Calculated properties

HSE06 hybrid DFT predicts that stannite Cu2ZnSiTe4 has a calculated minimum direct band gap of 1.159 eV. When it is measured, the band gap is 1.47 eV (stannite, 300 K, direct).
DFT (PBEsol) predicts that rhombohedral CsIBr6 in R-3m (in the CsICl6 lattice) has a calculated minimum direct band gap of 0.917 eV.
RS-DDH gives In4Se3S in R3m (+1% uniaxial strain along [11-20], other dimensions held) a calculated minimum direct band gap of 1.220 eV.
HSE06+D3(BJ) predicts that rhombohedral CO2 (carbon dioxide) in R-3c (at p = 3 GPa) has a calculated minimum direct band gap of 8.842 eV.
AK13 gives cubic TaIrSi in F-43m (-2.25% biaxial strain parallel to (001), zero out-of-plane strain) a calculated minimum direct band gap of 1.454 eV.
DFT (PBEsol) predicts that zinc-blende cadmium sulfide (+0.5% uniaxial strain parallel to [001]) has a calculated minimum direct band gap of 1.005 eV. Measurements on unstrained CdS (cubic, F-43m) find a band gap of 2.5 eV (direct).
r2SCANh predicts that rhombohedral CaHgCl2 in R-3m has a calculated minimum direct band gap of 4.189 eV.
DD-PBE0 predicts that orthorhombic In4AlPAs4 in Imm2 (at p = 1.5 GPa) has a calculated minimum direct band gap of 0.791 eV.
GLLB-SC gives tetragonal Ba2MgS2I2 in I4/mmm a calculated minimum direct band gap of 4.862 eV.
TASK gives cubic CdO2 (cadmium peroxide) in Pa-3 (in the ZnO2 lattice) a calculated minimum direct band gap of 3.225 eV.
r2SCAN meta-GGA gives orthorhombic SnSSe in I212121 a calculated minimum direct band gap of 1.999 eV.
GLLB-SC gives trigonal Ba3Se2Te in P-3m1 (in the Sr3Se2Te lattice) a calculated minimum direct band gap of 2.975 eV.
HSEsol predicts that rutile hafnium oxide (+2% biaxial strain parallel to (001), zero out-of-plane strain) has a calculated minimum direct band gap of 5.338 eV. In experiments on unstrained HfO2 (monoclinic, P21/c), the smallest direct gap is 5.61 eV (powder, 300 K, diffuse reflectance).
HSE06 hybrid DFT predicts that tetragonal Na2AlF5 in P4/mmm has a calculated minimum direct band gap of 8.128 eV.
HSE06+D3(BJ) predicts that trigonal Ti2Sn3S7Se3 in P3m1 has a calculated minimum direct band gap of 0.916 eV and a directional harmonic mean hole mass ⟨1/mh*⟩⁻¹ of 0.236 m0.
revM06 predicts that rhombohedral RbLi2YCl6 in R-3 (at p = 4 GPa) has a calculated minimum direct band gap of 8.626 eV.
revM06 gives rhombohedral Rb2InBiI6 in R-3 (in the Cs2InBiI6 lattice) a calculated minimum direct band gap of 2.979 eV.
WC predicts that Ba2ScBiO6 in R-3 (+2% biaxial strain in the (0001) plane, other dimensions held) has a calculated minimum direct band gap of 1.720 eV.
r2SCAN0 predicts that trigonal GaAlBAs3 in P3m1 (at p = 7.5 GPa) has a calculated minimum direct band gap of 2.179 eV.
HSE06 hybrid DFT predicts that magnesium aluminate spinel in Fd-3m has a calculated minimum direct band gap of 7.197 eV.
TASK gives tetragonal Cu2InGaS4 in I-4 (+0.75% uniaxial strain parallel to [110]) a calculated minimum direct band gap of 1.369 eV.
r2SCAN+D3(BJ) predicts that 4H-tin disulfide (biaxially strained by +1.5% in the (0001) plane) has a calculated minimum direct band gap of 1.838 eV. When unstrained SnS2 (P-3m1) is measured, the smallest direct gap is 2.88 eV (optical measurement).
HSE06 hybrid DFT gives tetragonal ordered CsCl0.5Br0.5 in P4/mmm a calculated minimum direct band gap of 5.651 eV.
r2SCAN meta-GGA predicts that half-Heusler TaFeSb in F-43m (biaxially strained by +0.8% in the (111) plane) has a calculated minimum direct band gap of 1.697 eV.
B1WC predicts that trigonal GaAl3As3Sb in P3m1 (biaxially strained by +2.4% in the (0001) plane) has a calculated minimum direct band gap of 0.835 eV, an elastic strain energy of 12.61 meV per atom and an avg. in-plane stress (+ = tension) of 3.463 GPa.
SCAN gives tetragonal Cu2HOCl in P4mm a calculated minimum direct band gap of 0.765 eV.
DFT (PBEsol) predicts that CaZr2TeO8 in Cmmm has a calculated minimum direct band gap of 2.453 eV.
AM05 gives monoclinic Zn2HgAsI3 in Pm (biaxially strained by +2.4% in the (010) plane) a calculated minimum direct band gap of 0.755 eV.
HSE06 hybrid DFT gives Mg3N2 in P63/mmc (-2.25% biaxial strain in the (0001) plane) a calculated minimum direct band gap of 2.610 eV, an elastic strain energy of 12.48 meV per atom and an avg. in-plane stress (+ = tension) of -7.468 GPa. In experiments on unstrained Mg3N2 (Ia-3), the band gap is 2.8 eV.
HISS predicts that trigonal Ca3Cd2Cu2As4 in P-3m1 (biaxially strained by -0.75% in the (11-20) plane) has a calculated minimum direct band gap of 1.346 eV, an elastic strain energy of 0.968 meV per atom and an avg. in-plane stress (+ = tension) of -0.965 GPa.
HSE06 hybrid DFT gives Mg5ZnO6 in P-4m2 a calculated minimum direct band gap of 3.970 eV.
PBE0 gives tetragonal SrAgSCl in P4/nmm (+1.2% uniaxial strain parallel to [001]) a calculated minimum direct band gap of 2.894 eV.